First-principles data

Calculations on Sc2CuIn3 intermetallic (P3m1) with r²SCAN yield a calculated band gap of 0.00 eV.
Calculations on the hafnium zirconium oxide Hf3ZrO8 (P-4m2) with HSE06 yield a calculated band gap of 6.08 eV.
Calculations on tetragonal perovskite NbKO3 (-2% (110) biaxial strain) with GGA-PBEsol yield a calculated band gap of 1.53 eV.
Calculations on C6H18Si2Se (C2/c) with HSE06+D3 yield a calculated band gap of 5.43 eV.
With HSE06, we obtain for the vanadium nickel oxide V3NiO8 (Cm) (remark: doubtful) a calculated band gap of 1.62 eV.
With rVV10, we obtain for 6R-TaSe2 (R3m) (-1% biaxial strain in the (0001) plane) a calculated band gap of 0.00 eV. In experiments on unstrained TaSe2 (phase not stated), the band gap is 0 eV (a metal, no gap).
Calculations on Ir3CuAl3 intermetallic (R3m) (-1.2% (10-10) biaxial strain) with GGA-PBEsol yield a calculated band gap of 0.00 eV.
With M08-HX, we obtain for the cesium yttrium mercury selenide CsYHgSe3 (Cmcm) (+0.75% uniaxial deformation along [010]) a calculated band gap of 4.58 eV. Experimentally, unstrained CsYHgSe3 (orthorhombic, Cmcm) has a band gap of 2.54 eV (single crystal, (001) face, measured on (001) crystal face).
Calculations on SnGe12C3 (Pm) with vdW-DF-cx yield a calculated band gap of 0.00 eV.
Calculations on K4Sn4As2SbP (Cm) (on the lattice of K4Pb4As2SbP) with HSE06 yield a calculated band gap of 0.54 eV.
With HSE06, we obtain for BeCd3SeTe3 (P3m1) a calculated band gap of 1.43 eV.
With optB88-vdW, we obtain for Zr2ScN (P63/mmc) a calculated band gap of 0.00 eV.
With HSE06, we obtain for Pb3MgHg2Te6 (Cmmm) (at 8 GPa) a calculated band gap of 0.00 eV.
Calculations on AgSbF6 (Fm-3m) with SCAN yield a calculated band gap of 1.99 eV.
Calculations on β-CuCNS (R3m) (under uniaxial strain of +1.6% in the [11-20] direction, other dimensions fixed) with HSE06 yield a calculated band gap of 3.52 eV. As measured, unstrained CuCNS (beta, hexagonal (rhombohedral), R3m) has a band gap of 3.6 eV (powder, UV-visible absorption).
With HSE06, we obtain for BaRhIrSn2 intermetallic (I-4m2) (under biaxial strain of +2.4% in the (100) plane, other dimensions fixed) a calculated band gap of 0.00 eV.
Calculations on Hf2Ge (I4/mcm) with EV93 yield a calculated band gap of 0.00 eV. Experiment gives Hf2Ge (I4/mcm) a band gap of 0 eV (metallic, no gap).
Calculations on FeSbTe (P21/c) with HSE06 yield a calculated band gap of 0.81 eV.
Calculations on CoPt2Cu5 intermetallic (I4/mmm) with r²SCAN yield a calculated band gap of 0.00 eV.
Calculations on C8H6N2O2Te4 (P-1) (-3% (010) biaxial strain) with HSE06+D3(BJ) yield a calculated band gap of 0.00 eV.
Calculations on Ti3AlN (Pm-3m) (+3% biaxial strain in the (111) plane, other dimensions held) with r²SCAN yield a calculated band gap of 0.00 eV.
With HSE06+D3(BJ), we obtain for Pt5Se6Te4 (P-3m1) a calculated band gap of 0.00 eV.
Calculations on ScBiSe3 (P-1) (on the lattice of ScBiS3) with HSE06 yield a calculated band gap of 1.62 eV.
Calculations on GaInZn2Rh8Sc4 (I4/mmm) with OFR2 yield a calculated band gap of 0.00 eV.
Calculations on the scandium titanium zinc nitride Sc2TiZnN (P4/mmm) with HSE06 yield a calculated band gap of 0.00 eV.
Calculations on TeAs2 (P-3m1) (under 1.5 GPa) with r2SCAN+D3(BJ) yield a calculated band gap of 0.00 eV.
With PBE0, we obtain for ilmenite NbLiO3 a calculated band gap of 6.28 eV. In the lab, NbLiO3 (R3c) shows a band gap of 4.0 eV (approximate).
With HSE06, we obtain for Pt2Al (I4/mmm) a calculated band gap of 0.00 eV.
With GFN1-xTB (tight binding), we obtain for the niobium tungsten molybdenum sulfide NbW2MoS8 (P3m1) (-1.2% uniaxial deformation along [1-100]) (remark: doubtful: it relaxed to a cell whose proportions differ from the given one's by over 8%) a calculated band gap of 0.00 eV.
With optB88-vdW, we obtain for fluorite-type PtSn2 (Fm-3m) (-0.75% biaxial strain in the (111) plane) a calculated band gap of 0.00 eV.
With HSE06, we obtain for the hafnium titanium chromium nitride Hf2TiCrN4 (Pmm2) (+0.8% (100) biaxial strain) a calculated band gap of 0.00 eV.
Calculations on Na9NTe3 (Pm-3m) with DD-RSH-CAM yield a calculated band gap of 1.84 eV.